Calculated properties

With HSE06, we obtain for NaO (space group #12) a calculated electronic band gap of 4.06 eV. Calculations on KAgF<sub>2</sub> (space group #194) with DD-RSH-CAM yield a calculated electronic band gap of 6.92 eV. With r2SCAN+D3(BJ), we obtain for Cd<sub>5</sub>OSe<sub>4</sub> (space group #119) a calculated electronic band gap of 0.85 eV. With vdW-DF-cx, we obtain for Cu2GeS3 (space group Imm2) a calculated electronic band gap of 0.00 eV. As measured, Cu2GeS3 (Cc) has a band gap of 1.59 eV (exciton photoluminescence). Calculations on BeCu2GeS4 (space group I-42m) with PBEsol+D3 yield a calculated electronic band gap of 0.32 eV. Calculations on YTaO<sub>4</sub> (space group #36) with HSEsol yield a calculated electronic band gap of 5.18 eV. In the lab, YTaO4 (phase not stated) shows an optical gap of 5.0 eV (luminescence excitation spectrum). With DD-RSH-CAM, we obtain for BiScO3 (space group R3c) (on the lattice of BiGaO3) a calculated electronic band gap of 4.70 eV. Calculations on Ga<sub>3</sub>Al<sub>2</sub>N<sub>4</sub>Sb (space group #8) with HSE06 yield a calculated electronic band gap of 0.00 eV. With GLLB-SC, we obtain for B<sub>4</sub>P<sub>2</sub>AsSb (space group #115) (-1.5% axial strain in the [001] direction) a calculated electronic band gap of 0.92 eV. With PBEsol+U, we obtain for ordered Mg<sub>0.5</sub>Zn<sub>0.5</sub>Se (space group #115) (under +2.25% shear between [100] and [001]) a calculated electronic band gap of 1.73 eV. With WC, we obtain for MgSnSe<sub>2</sub> (space group #156) a calculated electronic band gap of 1.16 eV. Calculations on NaCuHgSiSSe<sub>3</sub> (space group #1) with PBEsol0 yield a calculated electronic band gap of 2.14 eV. Calculations on ScAsO<sub>4</sub> (space group #13) with r2SCAN yield a calculated electronic band gap of 3.28 eV. Calculations on Li<sub>2</sub>SnF<sub>6</sub> (space group #162) with HSE06 yield a calculated electronic band gap of 7.82 eV. With optB88-vdW, we obtain for rucklidgeite (PbBi<sub>2</sub>Te<sub>4</sub>) (space group #166) a calculated electronic band gap of 0.58 eV. As measured, it has a band gap of 0.23 eV (an indirect gap, at 17 K, by angle-resolved photoemission, on a single crystal). Calculations on MgZn<sub>3</sub>Se<sub>3</sub>Te (space group #160) with r2SCAN+SOC yield a calculated electronic band gap of 0.97 eV. With SCAN, we obtain for BiKF4 (space group P4/mmm) a calculated electronic band gap of 3.96 eV. Calculations on InSbTe3 (space group P21/m) with r2SCAN+rVV10 yield a calculated electronic band gap of 0.41 eV. Calculations on CaCd<sub>2</sub>Zn<sub>2</sub>Te<sub>5</sub> (space group #160) with LAK yield a calculated electronic band gap of 1.32 eV. With LDA, we obtain for CaPdNiP<sub>2</sub> (space group #119) (+3.6% axial strain in the [001] direction) a calculated electronic band gap of 0.00 eV. With HSE06, we obtain for Sr<sub>2</sub>CN<sub>2</sub>I<sub>2</sub> (space group #12) (in the Ba<sub>2</sub>CN<sub>2</sub>I<sub>2</sub> lattice) a calculated electronic band gap of 4.35 eV. With HSE12s+SOC, we obtain for CaInAlGe<sub>2</sub> (space group #156) a calculated electronic band gap of 0.00 eV. Calculations on Sc2CoAl8 (space group P4/mmm) with LDA yield a calculated electronic band gap of 0.00 eV. With r2SCAN+rVV10, we obtain for YNiB2 (space group Amm2) (+1.5% uniaxial strain along [100]) a calculated electronic band gap of 0.00 eV.